Simulation summary

rubidium silver oxide (RbAgO) [I4/mmm, no. 139] (biaxial ε∥ = -0.5%, (100) plane) was studied in r2SCAN, where its average volume per atom equals 24.3 Å3/atom. When unstrained RbAgO (I4/mmm) is measured, the volume is 23.74 Å³/atom (diffraction).
hexagonal sodium phosphide [P6_3/mmc, no. 194] was studied in PBEsol, where its ρ equals 1.807 g cm⁻³, its mean nearest-neighbour (NN) spacing equals 2.865 Å, its lattice constant a equals 4.920 Å, its c-axis lattice parameter equals 8.763 Å and its average nearest-neighbor distance at the 11-coordinate P site equals 3.050 Å. Experiment gives it a density of 1.75 g/cm³ (Na3As type, X-ray density) and a = 4.99 Å (Na3As type).
intermetallic NbMo [Pm-3m, no. 221] was studied in vdW-DF-cx (remark: without LO-TO splitting), where its top zone-centre optical mode equals 260 1/cm.
Cd5Se2Te3 [R3m] (+2.25% shear strain between [1-100] and [11-20]) was studied in bond-order (force field), where its E_strain equals 0.874 meV per atom and its stress in shear equals 0.399 GPa.
Within LDA, GeSSe [P3m1, no. 156] is found to have a lowest zone-centre optic mode frequency (negative when imaginary) of 29.29 1/cm.
Mg6SiSnGe [Imm2, no. 44] (biaxial ε∥ = +1.6%, (010) plane) was studied in PBE, where its E_strain equals 3.477 meV per atom and its average in-plane stress (tensile positive) equals 1.608 GPa.
Within PET-MAD-S 1.6 (machine-learned potential), HfWO4 [Pc] (-0.8% biaxial strain in the (010) plane) is found to have an average volume per atom of 10.9 Å3/atom.
Within PBE+D3(BJ), GeF2 (germanium difluoride) [Pnma, no. 62] (biaxial ε∥ = +1.5%, (001) plane) is found to have a lattice constant a of 8.560 Å, a b of 5.418 Å, a c-axis lattice parameter of 4.322 Å, a ρ of 3.665 g cm⁻³, a mean nearest-neighbour (NN) spacing of 1.898 Å and a minimum first-shell distance around Ge of 1.850 Å. Measurements on unstrained GeF2 (orthorhombic, P212121) find a density of 3.64 g/cm³ (298 K).
intermetallic Al3Co [Pm-3m, no. 221] was studied in LDA (remark: doubtful), where its average band velocity magnitude at EF equals 5.544 10⁵ m/s.
Within RPBE, hafnium ruthenium nitride (HfRuN2) [P4/mmm, no. 123] is found to have an average volume per atom of 11.2 Å3/atom.
intermetallic Sn4CuAu3 [P-3m1, no. 164] (biaxial ε∥ = +2%, (0001) plane) was studied in PBE+D3, where its electronic DOS g(EF) equals 0.357 states/eV per atom.
Within HSE06@PBE, Mo2SSeTe2 [P3m1, no. 156] (biaxial ε∥ = +0.75%, (0001) plane) (remark: doubtful: the step to a band edge, which was taken from another method's bands, may not hold here) is found to have a calculated energy gap of 0.78 eV.
Within PBEsol, AgCrHfS4 [P2/m] is found to have a lattice constant a of 6.006 Å, a b of 3.538 Å, a c-axis lattice parameter of 6.354 Å, a ρ of 5.741 g cm⁻³, a mean nearest-neighbour (NN) spacing of 2.456 Å and a conventional unit cell angle β of 91.15 deg.
Pt6Ge2Si [P-6] was studied in LDA, where its density of states within about 0.2 eV of the Fermi energy equals 0.209 states/eV per atom.
Within PBE, VWS2Se2 [P3m1, no. 156] (remark: doubtful: it includes the strain energy of another functional's geometry) is found to have an E_form of -0.75 eV atom⁻¹.
Within PBE, a sheet of Fe2BiCl is found to have a calculated energy gap of 0.00 eV.
Within r2SCAN+rVV10, tin platinum sulfide (SnPtS4) [P2/m, no. 10] (+2% biaxial strain parallel to (100), zero out-of-plane strain) (remark: doubtful: it includes the strain energy of another functional's geometry) is found to have an E_strain of 9.252 meV per atom.
Within MACE-MPA-0 (machine-learned potential), Pb2HgB2O6 [R-3m, no. 166] is found to have an average volume per atom of 14.1 Å3/atom.
intermetallic PdAu2In3 [P3m1, no. 156] (lattice parameters set to NiAu2In3 values) was studied in PBEsol, where its mean nearest-neighbour (NN) spacing equals 2.705 Å and its average nearest-neighbor distance at the 6-coordinate Pd site equals 2.659 Å.
Within r2SCAN, CoPdGe [P4/nmm] is found to have an E_form of -0.25 eV atom⁻¹.
Hf2VN3 [I4/mmm] was studied in PBEsol, where its E_form equals -1.67 eV atom⁻¹.
In3GaTeSe3 [Pm] (-0.75% biaxial strain in the (001) plane) was studied in PBE+D3(BJ), where its E_strain equals 0.816 meV per atom and its average in-plane stress (tensile positive) equals -0.570 GPa.
strontium calcium molybdenum oxide (Sr2CaMoO6) [Fm-3m, no. 225] (under 4.5 GPa) was studied in HSE06@PBE, where its calculated energy gap equals 3.91 eV. When Sr2CaMoO6 (P21/c) at ambient pressure is measured, the optical gap is 2.7 eV (at room temperature, from the onset of optical absorption).
CuPt-ordered GaAlAs2 [R3m, no. 160] was studied in PBEsol, where its bulk modulus B equals 65 GPa.
intermetallic Ti5Ga4 [P6_3/mcm, no. 193] (biaxial ε∥ = -1.6%, (0001) plane) was studied in r2SCAN, where its density of states within about 0.4 eV of the Fermi energy equals 0.962 states/eV per atom, its E_strain equals 7.437 meV per atom and its average in-plane stress (tensile positive) equals -4.958 GPa.
Within PBEsol, wurtzite CdSe [P63mc] is found to have a lattice constant a of 4.304 Å, a c-axis lattice parameter of 7.026 Å, a ρ of 5.638 g cm⁻³ and a mean nearest-neighbour (NN) spacing of 2.634 Å. In experiments on CdSe (P63mc), a = 6.05 Å and the density is 5.655 g/cm³ (hexagonal, single crystal, 298 K).
3C-SiC [F-43m] (+1.5% uniaxial strain along [110], other dimensions held) was studied in Vashishta (force field), where its E_strain equals 2.837 meV per atom and its uniaxial tensile stress (negative in compression) equals 5.757 GPa.
modified spinel magnesium orthosilicate (uniaxial [001] strain of -0.5%) was studied in PBEsol, where its lattice constant a equals 5.719 Å, its b equals 11.47 Å, its c-axis lattice parameter equals 8.220 Å, its ρ equals 3.465 g cm⁻³, its mean nearest-neighbour (NN) spacing equals 1.787 Å and its minimum first-shell distance around Mg equals 2.019 Å. Measurements on Mg2SiO4 (Imma) find a = 5.698, b = 11.462, c = 8.257 Å (single crystal, single-crystal diffraction at zero pressure, on the paper's own axes). Measurements on unstrained Mg2SiO4 (β (wadsleyite), Imma) find a density of 3.4729 g/cm³ (298 K).
CuGaSSe [Pmm2, no. 25] was studied in PBE, where its average volume per atom equals 21.1 Å3/atom.
Mo2SSe3 [P-3m1, no. 164] (P-3m1 atomic arrangement with 20% mixed pairs) was studied in PET-OMat-S+D3(BJ) (machine-learned potential), where its average volume per atom equals 19.1 Å3/atom.
Ag4CuNiSn2 [Pm] was studied in PBE, where its E_form equals 0.03 eV atom⁻¹.
aluminum indium oxide (AlIn3O6) [Cm, no. 8] was studied in PBEsol, where its E_form equals -1.90 eV atom⁻¹.